Simulation summary

Q: What does PBE+D3 give for Ag4In2SnSb in Pmm2, #25 (pressurized to 3 GPa)?
A: The volume per atom is 21.1 Å³/atom.

Q: What does PBEsol give for Sr2HfPbO6 in Amm2, #38 (in the unit cell of Sr2HfTiO6)?
A: The mean nearest-neighbour (NN) spacing is 2.124 angstrom and the ⟨d⟩ from the Pb site to its 4 NNs is 2.015 angstrom.

Task: estimate the MACE-MPA-0 (machine-learned potential) result for Zn2Ga3AlO8 in R-3m, #166.
Answer: volume per atom 10.6 Å³/atom

Task: estimate the PBE0@PBE result for BPO4 in P1, #1.
Answer: calculated band gap 8.49 eV

Q: What does PBE+D3 give for SbAl2NP2 in I-4m2?
A: The volume per atom is 18.4 Å³/atom.

Task: estimate the PBEsol result for SrIn2P2 in P63/mmc (-1.5% uniaxial strain along [0001]).
Answer: a 4.107 angstrom, lattice constant c 17.48 angstrom, ρ_calc 4.932 g/cc, mean nearest-neighbour (NN) spacing 2.700 angstrom, shortest Sr–neighbor distance in the first coordination shell 3.029 angstrom and largest Sr–ligand distance in the first coordination shell 3.029 angstrom
As measured, unstrained SrIn2P2 (P63/mmc) has a = 4.095, c = 17.812 Å (90 K, diffraction).

Task: estimate the LDA result for rock-salt ZrS in Fm-3m, #225.
Answer: density of states within about 0.2 eV of the Fermi energy 0.611 states/eV per atom, ⟨vF⟩ 8.364 10⁵ m/s, VRH shear modulus G 66.10 GPa, aggregate Young's modulus Y (VRH) 173.8 GPa, elastic stiffness coefficient c11 375.8 GPa and elastic stiffness coefficient c12 46.62 GPa

Q: What does r2SCAN give for a sheet of Zr2TaTiSe8 (remark: doubtful)?
A: The electron work function is 5.15 eV.

Q: What does PBEsol give for α-quartz SiO2 in P3_221, #154 ([1-100] axis strained uniaxially by -1.5%)?
A: The lowest zone-centre optic mode frequency (negative when imaginary) is 120.6 cm-1, the mean high-frequency relative permittivity is 2.498 and the orientationally averaged refractive index in the long-wavelength limit is 1.581.
When unstrained SiO2 (quartz, P3121) is measured, the refractive index is 1.553 (at 589.3 nm, 293 K). When unstrained SiO2 (α-quartz, P3121) is measured, the electronic permittivity is 2.4.

Q: What does PBEsol give for a 2D sheet of TiZrSnSe6?
A: The electron work function is 5.57 eV.

Task: estimate the MACE-MPA-0 (machine-learned potential) result for Hf5GaSn3 in P63/mcm (-1.5% uniaxial strain along [1-100]).
Answer: volume per atom 20.6 Å³/atom

Q: What does PW91 give for cubic perovskite BaMoO3?
A: The density of states within about 0.2 eV of the Fermi energy is 0.400 states/eV per atom.

Q: What does MACE-MPA-0 (machine-learned potential) give for GeSiCSn in P3m1 (-3% biaxial strain in the (0001) plane)?
A: The volume per atom is 18.0 Å³/atom.

Q: What does LDA give for Cd6Se5Te in R3, #146?
A: The volume per atom is 28.2 Å³/atom.

Task: estimate the PBEsol+D3 result for RbSO2F in P2_1/m, #11 (remark: doubtful).
Answer: effective mass of electrons 1.83 m₀

Q: What does HSE06@PBE give for ilmenite CdSnO3 in R-3?
A: The calculated minimum vertical band gap is 2.521 eV.
When it is measured, the band gap is 3.07 eV (ilmenite).

Task: estimate the PET-OMat-S (machine-learned potential) result for a 2D sheet of YLuCl6 (biaxial strain ε∥ = +3%).
Answer: strain-induced change in total energy 7.582 meV atom⁻¹ and mean in-plane stress (σxx + σyy)/2 (negative in compression) 0.766 N/m

Task: estimate the PET-OMAD-S (machine-learned potential) result for Mg2Cd2P2BrCl in C2, #5.
Answer: volume per atom 27.2 Å³/atom

Task: estimate the PBE result for Ba2SrZr2SnO9 in P3m1 (at 4 GPa).
Answer: a 5.886 angstrom, lattice constant c 7.199 angstrom, ρ_calc 6.207 g/cc, mean nearest-neighbour (NN) spacing 2.244 angstrom, shortest O–neighbor distance in the first coordination shell 2.067 angstrom and largest O–ligand distance in the first coordination shell 2.091 angstrom

Q: What does SevenNet-0 (machine-learned potential) give for Bi2TaSbO8 in Cm, #8 ((010) plane strained biaxially by +1.5%)?
A: The volume per atom is 14.5 Å³/atom.

Task: estimate the PBEsol result for TiTa2W3 in P2/m.
Answer: volume per atom 16.3 Å³/atom

Task: estimate the PBEsol result for Hf3ZrSe8 in P-42m.
Answer: enthalpy of formation -1.06 eV per atom

Task: estimate the LDA result for Bi2FeAlO6 in Pmm2 (+1% biaxial strain in the (001) plane) (remark: not the ground state).
Answer: total magnetic moment per atom 0.50 μB/atom

Task: estimate the SevenNet-0 (machine-learned potential) result for Ba3CdTa2O9 in P-3m1, #164.
Answer: volume per atom 15.1 Å³/atom

Task: estimate the LDA result for cubic SnTe.
Answer: VRH shear modulus G 32.82 GPa, aggregate Young's modulus Y (VRH) 80.48 GPa, elastic stiffness coefficient c11 141.7 GPa, elastic stiffness coefficient c12 2.64 GPa, elastic stiffness coefficient c44 18.80 GPa and isotropic Poisson ratio (VRH) 0.226
In the lab, it shows a shear modulus of 20.8 GPa (isotropic average of measured elastic constants), a Young's modulus of 51.2 GPa (ultrasonic pulse echo), a C11 of 112.5 GPa (298 K), a C12 of 7.5 GPa (298 K), a C44 of 11.72 GPa (298 K) and a Poisson's ratio of 0.267 (isotropic average of measured elastic constants).

Task: estimate the LDA result for ZnGeN2 in R3m, #160 ((0001) plane strained biaxially by -0.8%).
Answer: lowest zone-centre optic mode frequency (negative when imaginary) 122.6 cm-1

Task: estimate the LDA result for BeCl2 in Fm-3m.
Answer: volume per atom 16.9 Å³/atom
When BeCl2 (Ibam) is measured, the volume is 22.58 Å³/atom (diffraction).

Task: estimate the PBE result for HfZrSi2O8 in I-4, #82 ([001] axis strained uniaxially by -2%).
Answer: effective mass of electrons 9.00 m₀

Q: What does optB88-vdW give for TiMoSi2 in Pmm2, #25 ((001) plane strained biaxially by -0.75%)?
A: The calculated band gap is 0.00 eV.

Task: estimate the PET-OMAD-S (machine-learned potential) result for Hg3Zn3SeTe5 in P3m1, #156.
Answer: enthalpy of formation -0.26 eV per atom

Task: estimate the PBE result for a 2D sheet of InB2N3.
Answer: E_vac − E_VBM 5.22 eV

Q: What does PBEsol+D3(BJ) give for GaAl2Sb2As in P3m1, #156 (remark: without LO-TO splitting)?
A: The ω_max(Γ) is 367 cm-1.